[r²SCAN+rVV10] CsF₅Hf (No. 83) (remark: without LO-TO splitting): top optical phonon = 608 cm-1
[r2SCAN] B₂Ru₃Y (No. 191): highest vibration at Γ, without the longitudinal shift = 609 cm⁻¹, lowest optical vibration = 35 cm⁻¹, frequency of Y in step with its own copies = 116 cm⁻¹
[PBEsol] PSnSr (No. 129): resistivity at 300 K of a square wire 8 nm wide = 52.0 μΩ cm
[PBEsol] CuPdZn₂ (No. 225): volume = 13.1 Å³/atom
[r2SCAN] calcium phosphide (No. 164): energy of formation = -1.32 eV/atom; vs measured: Ca3P2 (phase not stated): formation enthalpy = -120.5 kcal/mol
[r2SCAN] vanadium pentoxide (No. 5): volume = 11.6 Å³/atom; vs measured: V2O5 (Pmmn): volume = 12.65 Å³/atom (diffraction)
[HSE06] rhombohedral lead zirconate (No. 161): calculated least direct gap = 4.07 eV
[r2SCAN] Pd3PtAl3Si (R3): density = 9.07 g/cm³, energy above competing phases = 17 meV/atom, cohesive energy = 5.05 eV/atom, states at Fermi level = 0.22 per eV per atom
[r²SCAN+rVV10] calcium hydride fluoride (No. 62): volume = 12.4 Å³/atom
[DD-r²SCANH with spin-orbit coupling] Ag₃NbTe₄ (No. 215): calculated band gap = 1.77 eV
[HSE06] HLi₇N₂ (No. 166): calculated least direct gap = 2.42 eV
[r²SCAN+rVV10, from the Fermi surface] NdO₄Pt₂ (No. 88): mean plasma frequency = 3.00 eV